When NbTaO<sub>5</sub> in Pmc2<sub>1</sub> is calculated with r2SCAN+rVV10, the average volume per atom is 12 Å³ per atom.

When Ca2MgB12O21 in Pm is calculated with r2SCAN, the average volume per atom is 8 Å³ per atom.

We ran r2SCAN on tetragonal PbTiO3 in P4mm and found that its average volume per atom is 13 Å³ per atom. In the lab, it shows a volume of 12.63 Å³/atom (diffraction).

When AgSiBO4 in R3c is calculated with HSE06, the average volume per atom is 13 Å³ per atom.

We ran r2SCAN on Co<sub>3</sub>Fe in Pm-3m and found that its average volume per atom is 11 Å³ per atom.

When PbHg32Be7Se40 in P-4 (no spin) is calculated with r2SCAN+rVV10, the average volume per atom is 26 Å³ per atom.

When InSb in P-3m1 is calculated with r2SCAN+rVV10, the average volume per atom is 35 Å³ per atom. In experiments on InSb (F-43m), the volume is 33.98 Å³/atom (diffraction).

We ran LDA on SnRh<sub>3</sub>Ge<sub>2</sub> in P6/mmm and found that its average volume per atom is 17 Å³ per atom.

We ran r2SCAN on CrTi2N3 in C2/m and found that its average volume per atom is 9 Å³ per atom.

We ran HSEsol on MgAl6GeN8 in P21 and found that its average volume per atom is 11 Å³ per atom.

We ran HSE06 on α-Si<sub>3</sub>N<sub>4</sub> and found that its average volume per atom is 10 Å³ per atom. As measured, it has a volume of 10.49 Å³/atom (diffraction).

When Hf3Sn7O20 in P2/m is calculated with r2SCAN, the average volume per atom is 12 Å³ per atom.